Calculated properties

When CaMgLaGa [No. 216] is calculated with r2SCAN, the computed bandgap energy is 0.00 eV.

When In$_{3}$Al$_{2}$P$_{3}$As$_{2}$ [No. 160] (external pressure of 3 GPa) is calculated with rSCAN, the computed bandgap energy is 1.25 eV.

We ran rVV10 on WNiPd$_{3}$ [No. 8] and found that its computed bandgap energy is 0.00 eV.

When β-Ga$_{2}$Se$_{3}$ [No. 9] (biaxially strained by +4.5% in the (010) plane, cell otherwise fixed) is calculated with DD-RSH-CAM, the computed bandgap energy is 2.20 eV. When unstrained Ga2Se3 (β, Cc) is measured, the band gap is 1.96 eV (300 K, indirect, electroabsorption).

When Ga$_{3}$AlP$_{3}$As [No. 38] is calculated with HSE06, the computed bandgap energy is 2.08 eV.

We ran r2SCAN on Cd$_{4}$S$_{3}$Te [No. 8] (-1.5% uniaxial deformation along [100], cell otherwise fixed) and found that its computed bandgap energy is 0.91 eV.

When Sb$_{3}$GaS$_{3}$Se$_{3}$ [No. 146] (lattice parameters set to In$_{3}$GaS$_{3}$Se$_{3}$ values) is calculated with HSE06, the computed bandgap energy is 1.25 eV.

We ran TASK on CsAcF$_{4}$ [No. 123] (under uniaxial strain of +2% in the [001] direction) and found that its computed bandgap energy is 9.12 eV.

When PbCl$_{2}$ [No. 11] (biaxially strained by +1% in the (100) plane) is calculated with HSE06, the computed bandgap energy is 4.37 eV. When PbCl2 (Pnma) is measured, the band gap is 4.86 eV (probably a direct gap, at an unstated temperature, from optical spectra, on microcrystals embedded in NaCl).

When Na$_{4}$Ta$_{3}$NbO$_{12}$ [No. 229] is calculated with PBEsol, the computed bandgap energy is 2.09 eV.

We ran HSE06+D3(BJ) on CS2 [R-3c] (at 4 GPa) and found that its computed bandgap energy is 2.83 eV.

When RbTaF$_{6}$ [No. 225] (+2% uniaxial deformation along [001], cell otherwise fixed) is calculated with HSE06, the computed bandgap energy is 8.79 eV.

When ZrNb$_{2}$W [No. 123] is calculated with PBEsol, the computed bandgap energy is 0.00 eV.

We ran HSE06 on MgGeS$_{2}$ [No. 186] and found that its computed bandgap energy is 2.02 eV.

We ran PBEsol on Zr$_{3}$PtCu$_{2}$Zn$_{3}$ [No. 189] and found that its computed bandgap energy is 0.00 eV.

When FeNi$_{3}$ [No. 139] is calculated with HSE06, the computed bandgap energy is 0.00 eV.

We ran r2SCAN on Al$_{4}$TiGeO$_{10}$ [No. 38] and found that its computed bandgap energy is 3.66 eV.

We ran PBEsol on Ge$_{7}$Si$_{5}$C$_{2}$ [No. 160] and found that its computed bandgap energy is 0.00 eV.

When ZrTiO4 [C2] (+1.5% biaxial strain in the (001) plane) is calculated with PBEsol, the computed bandgap energy is 2.69 eV. In the lab, unstrained ZrTiO4 (alloy, Pbcn) shows a band gap of 3.65 eV (diffuse reflectance at room temperature).

When CdMgSSe [No. 156] is calculated with HSE06, the computed bandgap energy is 2.28 eV.

When Ga$_{2}$Al$_{2}$PSb$_{2}$As [No. 5] is calculated with DD-RSH-CAM+SOC, the computed bandgap energy is 1.37 eV.

We ran PBE0 on Rb$_{2}$BeO$_{2}$ [No. 139] (lattice parameters set to K$_{2}$BeO$_{2}$ values) and found that its computed bandgap energy is 5.17 eV.

When Pb$_{4}$CdSTe$_{4}$ [No. 166] (biaxially strained by -0.8% in the (0001) plane) is calculated with GW (G₀W₀@r2SCAN), the computed bandgap energy is 0.84 eV.

When Hf$_{4}$C [No. 221] is calculated with LDA, the computed bandgap energy is 0.00 eV.